DFT results

crystal & space group & system & theory & remark & result & measured \\
\hline
(C$_2$H$_6$)(CH$_4$)(HCl)$_2$(PBrF$_2$) & P1 & (1 0 $\bar{1}$) face, another cut of the same face & r²SCAN+rVV10 & - & surface energy 0.11 J/m2 & - \\
ZnAlNOF6 & C2/m & - & a learned potential, harmonic, on a structure that the potential relaxed and DFT didn't & - & lowest optical phonon at Γ (negative if imaginary) by a learned potential 39 cm⁻¹; highest phonon at Γ without the LO shift by a learned potential 2333 cm⁻¹; lowest phonon among the waves that double the cell (negative if imaginary) by a learned potential -39 cm⁻¹; most imaginary phonon (negative, or 0 if there is none) by a learned potential -39 cm⁻¹; top of the phonon spectrum by a learned potential 2338 cm⁻¹ & - \\
Li$_4$B$_3$C$_5$ & Pmm2 & - & DFT-PBEsol & - & shear modulus 134 GPa; Young's modulus 318 GPa & - \\
SiCO$_4$ & I$\bar{4}$ & - & rev-vdW-DF2 & - & density 2.77 g/cm³; energy above competing phases 224 meV/atom & - \\
monoclinic cadmium metasilicate & - & - & DFT-r2SCAN & - & volume 12.7 Å³/atom & volume 12.62 Å³/atom (293 K, diffraction) \\
Cd3MnO4 & I4/mmm & - & r²SCAN+U & - & largest atomic moment 4.26 μB; magnetisation 0.00 T; lead of parallel spins over the best other order -18.7 meV per magnetic atom & - \\
MgNi3O4 & Pm-3m & temperature: 300 & DFT-HSE06 & - & share of the heat-carrying phonons' scattering that is by four-phonon collisions at 300 K by the Boltzmann equation in HSE06 5.9 %; free path beyond which half of the heat is carried at 300 K by the Boltzmann equation in HSE06 521.5 nm & - \\
TaTe$_5$ (tantalum telluride) & Cmcm & - & rev-vdW-DF2 & - & density 7.37 g/cm³; energy above competing phases 62 meV/atom; states at Fermi level 0.51 per eV per atom & - \\
RbK2Bi3S6 & P-3m1 & - & r²SCAN+rVV10 & - & bulk modulus 45 GPa & - \\
TaON (tantalum oxide nitride) & Pca2$_1$ & - & r²SCANh, of the electrons alone, at long wavelengths & - & birefringence 0.130; refractive index 2.743 & - \\
CsCu2VO4 & I-42d & - & r²SCAN+U & - & net moment 0.00 μB/atom & - \\
Li$_4$Ag$_3$Se (lithium silver selenide) & Cmcm & (1 7 0) face & DFT-r2SCAN & - & work function 2.94 eV & - \\
trirutile-type Al$_2$TeO$_6$ (1 0 0) & - & - & DFT-r2SCAN & - & surface energy 1.72 J/m2 & - \\
Ge$_{15}$Si$_3$Se$_{28}$S$_8$ & C2 & - & HSEsol & - & volume 25.9 Å³/atom & - \\
Li$_3$Ag$_3$PbBr$_8$ (lithium silver lead bromide) & R3m & - & r²SCAN+rVV10 & - & bulk modulus 32 GPa & - \\
Ag-In-Ga compound Ag$_3$In$_8$Ga & Pm$\bar{3}$m & - & DFT-r2SCAN & - & net moment 0.00 μB/atom & - \\
Bi$_4$In$_6$Ga$_6$O$_{21}$ (bismuth indium gallium oxide) & Cm & - & DFT-r2SCAN & - & density 7.46 g/cm³; cohesive energy 4.36 eV/atom; states at Fermi level 0.049 per eV per atom & - \\
Th$_2$ZrS$_6$ (thorium zirconium sulfide) & P$\bar{6}$2m & - & r²SCAN+rVV10 & - & shear modulus 51 GPa; Young's modulus 133 GPa & - \\
Rb-Ca-Sn compound Rb$_2$CaSn & P6$_3$/mmc & - & HSE06+D3 & - & theoretical band gap 0.00 eV & - \\
CsDySb2TeSe4 & Pnma & - & r²SCAN+rVV10 & - & bulk modulus 30 GPa & - \\
Be$_2$ZnAs$_2$ (beryllium zinc arsenide) & P$\bar{4}$m2 & temperature: 300 & Boltzmann equation in PET-MAD, on a structure that the potential relaxed and DFT didn't & - & mean lattice thermal conductivity at 300 K by the Boltzmann equation in a learned potential 6.16 W/(m K); lattice thermal conductivity in its best direction at 300 K by the Boltzmann equation in a learned potential 6.91 W/(m K); lattice thermal conductivity in its worst direction at 300 K by the Boltzmann equation in a learned potential 4.67 W/(m K); ratio of the best direction's lattice thermal conductivity to the worst's at 300 K by the Boltzmann equation in a learned potential 1.48; mean lattice thermal conductivity with one isotope of each element at 300 K by the Boltzmann equation in a learned potential 6.22 W/(m K); mean width of the phonons, as a share of their frequency, at 300 K by the Boltzmann equation in a learned potential 2.82 % & - \\
Co$_{21}$Ge$_2$B$_6$ & Fm$\bar{3}$m & - & r²SCAN+DMFT at 600 K with a fixed double counting, paramagnetic, with an assumed rate for phonons & - & resistivity at 600 K by DMFT 80 μΩ cm & - \\
NiSnO$_3$ (nickel(II) stannate) & R3c & (11$\bar{2}$0) face & r²SCAN+U & - & surface energy 1.78 J/m2 & - \\
BaPbV$_2$O$_7$ (barium lead vanadium oxide) & Cc & - & DFT-HSE06 & - & theoretical band gap 4.30 eV & - \\
tetragonal silicon(IV) sulfide & - & temperature: 300 & DFT-PBEsol & - & lattice thermal conductivity in its best direction at 300 K by the Boltzmann equation in PBEsol 11.80 W/(m K); mean lattice thermal conductivity with one isotope of each element at 300 K by the Boltzmann equation in PBEsol 10.70 W/(m K); share of the heat-carrying phonons' scattering that is by four-phonon collisions at 300 K by the Boltzmann equation in PBEsol 12.6 %; free path beyond which half of the heat is carried at 300 K by the Boltzmann equation in PBEsol 33.1 nm; lattice thermal conductivity along a at 300 K by the Boltzmann equation in PBEsol 9.89 W/(m K); lattice thermal conductivity along b at 300 K by the Boltzmann equation in PBEsol 9.89 W/(m K) & - \\
Ni$_3$SiO$_6$ (10$\bar{1}$7) & R3 & - & r²SCAN+U & may be polar & surface energy 1.39 J/m2 & - \\
Li$_2$Sr$_4$Ca$_7$Si$_4$S$_{14}$ & P$\bar{3}$m1 & - & r²SCAN+rVV10 & - & density 2.80 g/cm³; energy above competing phases 61 meV/atom; cohesive energy 4.82 eV/atom & - \\
Te$_3$S & P3$_1$21 & - & r²SCAN+rVV10 & - & density 5.48 g/cm³; energy above competing phases 24 meV/atom; cohesive energy 2.62 eV/atom & - \\
Sr$_3$ON$_4$ (0 0 1) & I4/mmm & - & r²SCAN+rVV10 & - & surface energy 0.61 J/m2 & - \\
NaInTe2 & R-3m & - & DFT-HSE06 & - & volume 30.2 Å³/atom & NaInTe2 (I4/mcm): volume 31.53 Å³/atom (diffraction) \\
Pb2O3 & Pnma & - & DFT-HSE06 & - & theoretical band gap 2.30 eV & - \\
Sc-Zr-Tc compound ScZrTc$_4$ & P6$_3$mc & - & DFT-r2SCAN & - & energy of formation -0.35 eV/atom & - \\